Calculated properties

Ca2 Pd3 Sn2 [R3m] by OFR2 -> enthalpy of formation -0.68 eV per atom
Ba1 Mg3 O4 [Pm$\bar{3}$m] by MACE-MPA-0 (machine-learned potential) -> enthalpy of formation -2.11 eV per atom
SrZn2Ge2 [C2/m] by MACE-MPA-0 (machine-learned potential) (remark: doubtful) -> enthalpy of formation -0.38 eV per atom
Cd4ZnSe5 [I-4m2] by GGA-PBEsol -> enthalpy of formation -0.58 eV per atom
Au1 Cu3 Li2 [P4/mmm] by SCAN (remark: doubtful: it includes the strain energy of another functional's geometry) -> enthalpy of formation -0.03 eV per atom
Co3 N1 Pt1 [Pm$\bar{3}$m] by BEEF-vdW -> enthalpy of formation 0.03 eV per atom
Ba2 Cu1 Ni1 [R3m] by r²SCAN -> enthalpy of formation 0.00 eV per atom
Mg1 Pt2 Sn1 [I4/mmm] by r2SCAN+SOC -> enthalpy of formation -0.58 eV per atom
ZnCd4SeTe4 [Imm2] by LDA (remark: doubtful: it includes the strain energy of another functional's geometry) -> enthalpy of formation -0.37 eV per atom
GaIn4N5 [Imm2] by PET-OMat-S+D3(BJ) (machine-learned potential) -> enthalpy of formation -0.13 eV per atom
Cl4 F2 Fr1 Ru1 [P$\bar{1}$] by r²SCAN (remark: not the ground state) -> enthalpy of formation -1.52 eV per atom
Nb1 O8 Sc2 Ta1 [P$\bar{1}$] by WC (remark: doubtful: it includes the strain energy of another functional's geometry) -> enthalpy of formation -3.19 eV per atom
Y10BC [C2/m] by HSE06 -> enthalpy of formation -0.07 eV per atom
In4AsPSb2 [I-4] by HSE06 -> enthalpy of formation -0.27 eV per atom
FrCs3Pt2H4 [Amm2] by PET-MAD-S 1.6 (machine-learned potential) -> enthalpy of formation -0.37 eV per atom
Cu2SiO3 [Imm2] by r²SCAN -> enthalpy of formation -1.47 eV per atom
HfSn3S7Se [P3m1] by rVV10 -> enthalpy of formation -0.76 eV per atom
Ag3 Al2 La1 [P6/mmm] by r²SCAN -> enthalpy of formation -0.28 eV per atom
M-YTaO4 [C2/c] by AM05 (remark: doubtful: it includes the strain energy of another functional's geometry) -> enthalpy of formation -3.35 eV per atom; vs measured: formation enthalpy -3.571 eV/atom (powder, 298 K, oxide melt solution calorimetry)
NaIrTe2 [P63/mmc] by MACE-MPA-0+D3(BJ) (machine-learned potential) -> enthalpy of formation -0.42 eV per atom
SrSnSSe [Pmm2] by HSE06 -> enthalpy of formation -1.32 eV per atom
GaAlPSb [R3m] by GGA-PBEsol -> enthalpy of formation -0.25 eV per atom
Ga1 In1 O8 Sb2 [P$\bar{1}$] by r2SCAN+D3(BJ) -> enthalpy of formation -1.79 eV per atom
CdRhPdZn [F-43m] by r²SCAN -> enthalpy of formation -0.38 eV per atom